Computed values

Within DFT-PBEsol, calcium pyroselenite in No. 15 is found to have a hole effective mass mh* harmonically averaged over directions of 2.975 m0.
Within PBEsol+DMFT, Ca4Co3Ir3Pb2 in R-3m (+3% biaxial strain in the (0001) plane, other dimensions held) is found to have a maximum long-time d-shell magnetic moment in the paramagnetic phase of 1.405 μB, a maximum equal-time d-shell moment of 1.767 μB and an effective mass enhancement of 5.325.
Within PET-OMat-S (machine-learned potential), Sc2MnGeO6 in R3 is found to have an elastic tensor component C44 of 64.86 GPa, a ν (Hill average) of 0.312, a longitudinal wave speed cL in a polycrystal of 7.400 km/s, a S-wave velocity of the polycrystalline material of 3.867 km/s and a θD^el of 572.1 K.
C23H25NO4 in No. 2 (at p = 2 GPa) was studied in r²SCAN+D3(BJ) (remark: doubtful: two programs disagree under rVV10), where its length of lattice vector a equals 9.054 Å and its length of lattice vector b equals 9.896 Å.
Within DFT-r2SCAN, Ag2BaCuF8 in No. 82 is found to have a length of lattice vector a of 5.962 Å, a c lattice constant of 9.356 Å, a volumetric mass density of 5.678 g/cm^3 and an average nearest-neighbor distance of 2.036 Å.
AuSb2Si4 in No. 12 was studied in DFT-PBEsol, where its volume per atom equals 21.1 Å^3/atom.
Be4MgSSe4 in No. 160 (under biaxial strain of +1% in the (10-10) plane) was studied in EV93, where its effective mass of electrons equals 0.43 m0.
aluminium antimonide in No. 166 (at p = 6 GPa) was studied in PET-OMAD-S (machine-learned potential), where its volume per atom equals 20.5 Å^3/atom. In experiments on AlSb (F-43m) at ambient pressure, the volume is 28.86 Å³/atom (diffraction).